Simulation summary

Within PET-MAD-S 1.6 (machine-learned potential), monoclinic VTaGe₄ (space group C2/m, #12) (at 5 GPa) is found to have an atomic volume of 15 A^3/atom. MgAl₂O₄ spinel (space group Fd-3m, #227) (-1% uniaxial strain along [110]) was studied in r²SCAN, where its static dielectric constant ε0 equals 8. In the lab, unstrained MgAl2O4 (spinel, Fd-3m) shows a static permittivity of 8 (ceramic). Within r²SCAN, tetragonal HfZrN₂O (space group I4mm, #107) (at 12 GPa) is found to have a minimum optical phonon frequency ω_min at the Γ point (imaginary modes negative) of 110.5 cm^-1. Within LDA, R-Nb₂O₅ is found to have a computed energy gap of 2.1 eV. In experiments on Nb2O5 (phase not stated), the band gap is 3.4 eV (approximate). Within r²SCAN+SOC, tetragonal NbCrN (space group P4/nmm, #129) (-2% uniaxial strain along [001]) is found to have an atomic volume of 11 A^3/atom. When unstrained NbCrN (P4/nmm) is measured, the volume is 11.36 Å³/atom (diffraction). hexagonal Nb₄AlGeC₂ (space group P-6m2, #187) was studied in PBEsol, where its ρ(300 K) equals 18 μΩ·cm. monoclinic BeCd₃S₂Te₂ (space group Cm, #8) was studied in r²SCAN, where its minimum optical phonon frequency ω_min at the Γ point (imaginary modes negative) equals -105.4 cm^-1. fluorite-type PtSn2 (space group Fm-3m) (-2.4% biaxial strain in the (110) plane) was studied in optB88-vdW (remark: without LO-TO splitting), where its highest optical phonon frequency at Γ equals 142 cm^-1. LiHg2BSe4 (space group I-4) was studied in r²SCAN, where its lattice parameter a equals 5.730 Å, its lattice parameter c equals 11.25 Å, its theoretical density equals 6.609 g cm⁻³, its average nearest-neighbor distance equals 2.282 Å, its shortest Li nearest-neighbour distance equals 2.493 Å and its first-shell Li bond distance (max.) equals 2.493 Å. Al3P2As (space group I-4m2) (+0.5% biaxial strain in the (110) plane) was studied in GFN1-xTB (tight binding), where its atomic volume equals 22 A^3/atom. Within r²SCAN, monoclinic Mn₂W (space group C2/m, #12) (remark: doubtful) is found to have a heat of formation of 0.2 eV per atom. rhombohedral Cd₃Zn₂Te₅ (space group R3m, #160) was studied in PBEsol, where its electron band mass equals 0.06 m_e. Within GFN1-xTB (tight binding), monoclinic CSi₂Ge₂ (space group Cm, #8) is found to have an atomic volume of 18 A^3/atom. Within HSE06, monoclinic CaMg₅Se₆ (space group C2/m, #12) (+1% biaxial strain in the (100) plane) is found to have a computed energy gap of 2.9 eV. tetragonal LaInN (space group P4/nmm, #129) was studied in LDA (remark: doubtful), where its D(E) averaged from about 0.2 eV below to about 0.2 eV above EF equals 0.746 states/eV per atom. Within TPSS, NiB (space group Cmcm) is found to have a D(E) averaged from about 0.2 eV below to about 0.2 eV above EF of 0.283 states/eV per atom and a mean Fermi velocity ⟨vF⟩ of 4.675 10⁵ m/s.